We ran GGA-PBE on MgPdPt2N3F3 (space group Pm) and found that its density of states within about 0.4 eV of the Fermi level is 0.361 states/eV per atom. When a neutral vacancy on the Sn sublattice (VSn) (site 1 of 2) in Sn3N4 (tin nitride) (space group P31c) (28-atom host supercell) is calculated with GGA-PBEsol, the largest spin moment on one atom is 0.877 μB. We ran PBE0@PBE on the (100) surface of zircon (ZrSiO4) (d_slab = 9.9 Å) and found that its computed band gap is 7.08 eV. As measured, bulk ZrSiO4 (I41/amd) has a band gap of 7.1 eV (estimate from synchrotron-excited luminescence spectra). When GaP (gallium phosphide) is calculated with PBE0@PBE, the computed band gap is 2.86 eV. As measured, it has a band gap of 2.26 eV (cubic, 300 K). When a neutral vacancy on the Al sublattice (VAl) in ordered Al0.25Ga0.75N (space group P3m1) (32-atom supercell, elemental reference states) is calculated with r²SCAN, the defect formation energy is 8.99 eV. When WMoGe2Si2(100) (space group C2/m) (d_slab = 4.0 Å) is calculated with BLYP, the work function is 4.07 eV. When substitutional Hg on the Ga site (HgGa) (site 6 of 6) in Ga3P2As (space group Cm) (5.56% Hg doping) is calculated with GGA-PBEsol, the computed widest gap near the Fermi level is 0.770 eV and the computed gap between filled and empty levels is 0.000 eV. When Hf2SiGeO8 (space group P-1) is calculated with LDA, the volume is 10.2 Å³/atom. When Sn2CGe(10-10) (space group P63mc) (d_slab = 13.5 Å) is calculated with GGA-PBE, the computed band gap is 0.00 eV. We ran optB88-vdW on a 2D sheet of AlSb (aluminum antimonide) (space group R-3m) (2-layer-thick film) and found that its work function is 4.73 eV. In experiments on AlSb (zincblende, F-43m), the work function is 4.86 eV. When Ba2SrTi3O9 (barium strontium titanium oxide) (space group P-3m1) is calculated with LAK, the mean electron mass is 0.66 m_e. When a sheet of Sb2S3 (space group C2/m) (2 layers) is calculated with PBE+D3(BJ), the ionization energy is 5.86 eV.